First-principles data

With r2SCAN meta-GGA, we obtain for La3B2N4 (space group Immm) a ρ of 6.40 g/cc, a formation energy ΔEcp relative to the most competing phases of -17 meV atom⁻¹, a cohesive energy Ec of 6.33 eV atom⁻¹ and a DOS at EF of 0.12 per eV per atom. Experimentally, La3B2N4 (Immm) has a density of 6.43 g/cm³ (orthorhombic, single crystal, calculated from X-ray cell, X-ray diffraction).

Calculations on the point defect Va_{Ga}× in Cu1 Ga5 Se8 (space group P-42m, tetragonal) (Ga-rich) with r2SCAN+rVV10 yield a ΔEf of 1.95 eV.

Calculations on B2 LaTl (111) with r2SCAN meta-GGA yield a specific surface energy of 0.83 J m-2.

Calculations on the (100) surface plane of diantimony tritelluride (Sb2Te3) (space group Pnma, orthorhombic) with HSE06, as a correction to r2SCAN+rVV10 yield an ionization energy (HSE06) of 4.67 eV and an electron affinity χ calculated with HSE06 of 4.04 eV.

Calculations on N3 Na3 W1 (space group Cc, monoclinic) with r2SCAN+rVV10 yield a volume of 15.0 Å³ per atom. Experiment gives N3 Na3 W1 (Cc) a volume of 15.37 Å³/atom (293 K, diffraction).

With r2SCAN meta-GGA, we obtain for strontium thioaluminate (SrAl2S4) (space group Cccm, orthorhombic) a magnetization M of 0.00 Bohr magnetons per atom.

With HSE06 hybrid DFT, we obtain for pyrochlore La2Hf2O7 (space group Fd-3m) an optical dielectric constant of 4.05, a frequency of the lowest Γ-point optical mode of 45 1/cm and a highest Γ-point phonon frequency including LO–TO splitting of 761 1/cm.

Calculations on Bi1 Sn1 (100) (space group I-4m2, tetragonal) with RPBE yield an adsorption energy of CO calculated with the RPBE functional of -0.02 eV, an adsorption energy of COOH calculated with the RPBE functional of 0.31 eV and a CO adsorption energy minus COOH adsorption energy using the RPBE functional of -0.33 eV.